{"compound": "Heusler TiRu2Si", "method": "mBEEF", "remark": "doubtful: it includes the strain energy of another functional's geometry", "formation energy per atom [eV per atom]": -0.99}
{"compound": "Hf4TeSe3H4I4", "space_group": "R3m", "method": "rVV10", "formation energy per atom [eV per atom]": -0.97}
{"compound": "YZnNiGe2", "space_group": "I-4m2", "method": "r2SCAN", "formation energy per atom [eV per atom]": -0.60}
{"compound": "WHfS4", "space_group": "C2/m", "method": "rVV10", "formation energy per atom [eV per atom]": -1.08}
{"compound": "ZnCdSiF8", "space_group": "Cm", "method": "HSE06", "formation energy per atom [eV per atom]": -2.75}
{"compound": "Rh6CoNiAl8", "space_group": "I4/mmm", "method": "PBEsol", "formation energy per atom [eV per atom]": -0.97}
{"compound": "Nb5Mo4", "space_group": "P-3m1", "method": "HSE06", "remark": "doubtful: it includes the strain energy of another functional's geometry", "formation energy per atom [eV per atom]": -0.14}
{"compound": "Ti8Si2CN3", "space_group": "Cm", "method": "LDA", "formation energy per atom [eV per atom]": -1.42}
{"compound": "CsKH2Br4", "space_group": "I422", "method": "vdW-DF3-opt2", "formation energy per atom [eV per atom]": -1.23}
{"compound": "BiSbO4", "space_group": "I41/a", "method": "r2SCAN", "formation energy per atom [eV per atom]": -1.39}
{"compound": "TiRh2Al", "space_group": "I4/mmm", "method": "HSE06", "remark": "doubtful: it includes the strain energy of another functional's geometry", "formation energy per atom [eV per atom]": -1.26}
{"compound": "Mn2Ni12InGa", "space_group": "I4/mmm", "method": "optPBE-vdW", "remark": "doubtful: it includes the strain energy of another functional's geometry", "formation energy per atom [eV per atom]": -0.12}
{"compound": "M-YTaO4", "space_group": "C2/c", "method": "vdW-DF-cx", "formation energy per atom [eV per atom]": -3.53, "measured": "formation enthalpy = -2067 kJ/mol (powder, 298 K, oxide melt solution calorimetry)"}
{"compound": "Ni3Si4", "space_group": "C2/m", "method": "LDA", "remark": "doubtful: it includes the strain energy of another functional's geometry", "formation energy per atom [eV per atom]": -0.49}
{"compound": "Ti3MoC3N", "space_group": "R3m", "method": "HSE06", "remark": "doubtful: it includes the strain energy of another functional's geometry", "formation energy per atom [eV per atom]": -0.99}
{"compound": "CaMg3Mo4O16", "space_group": "C2", "method": "TM", "remark": "doubtful: it includes the strain energy of another functional's geometry", "formation energy per atom [eV per atom]": -2.38}
{"compound": "Hf2Ti2SnS10", "space_group": "C2/m", "method": "HSE06+D3(BJ)", "remark": "doubtful: it includes the strain energy of another functional's geometry", "formation energy per atom [eV per atom]": -1.47}
{"compound": "Ir2In5", "space_group": "C2/c", "method": "r2SCAN", "formation energy per atom [eV per atom]": -0.26}
{"compound": "YCuSTe", "space_group": "P21/c", "method": "HSE06", "formation energy per atom [eV per atom]": -1.39}
{"compound": "Fr5Br2I3", "space_group": "C2/m", "method": "PET-MAD-S 1.6 (machine-learned potential)", "formation energy per atom [eV per atom]": -1.85}
{"compound": "Ga2ScAlO6", "space_group": "R3", "method": "WC", "formation energy per atom [eV per atom]": -2.60}
{"compound": "Sc3PdO", "space_group": "I4/mcm", "method": "SevenNet-l3i5 (machine-learned potential)", "formation energy per atom [eV per atom]": -1.64}
{"compound": "Ga6PSb3As2", "space_group": "C2", "method": "r2SCAN", "formation energy per atom [eV per atom]": -0.31}
{"compound": "Au4Ag2Cd2Sn", "space_group": "C2/m", "method": "HSE06", "formation energy per atom [eV per atom]": -0.09}
{"compound": "La3ScLu4S12", "space_group": "Pm", "method": "PBEsol", "formation energy per atom [eV per atom]": -2.10}
{"compound": "V3Mo2Rh", "space_group": "P4/mmm", "method": "PBEsol", "formation energy per atom [eV per atom]": -0.20}
{"compound": "In2GaSb3", "space_group": "Imm2", "method": "r2SCAN", "formation energy per atom [eV per atom]": -0.23}
{"compound": "Ca8Mg5Zn", "space_group": "Cmmm", "method": "MACE-MPA-0 (machine-learned potential)", "formation energy per atom [eV per atom]": -0.06}
{"compound": "low-temperature orthorhombic NaCN", "space_group": "Pmmn", "method": "PBEsol", "formation energy per atom [eV per atom]": -0.13, "measured": "NaCN (Fm-3m): formation enthalpy = -20.91 kcal/mol (298 K)"}
{"compound": "NaTl2CrCl6", "space_group": "P-3m1", "method": "PBEsol", "formation energy per atom [eV per atom]": -1.25}
{"compound": "Ta2Pd", "space_group": "P4/nmm", "method": "r2SCAN+D3(BJ)-ATM", "formation energy per atom [eV per atom]": -0.26}
{"compound": "CuAg3Si2S2Se4", "space_group": "P1", "method": "MS0", "remark": "doubtful: it includes the strain energy of another functional's geometry", "formation energy per atom [eV per atom]": -0.26}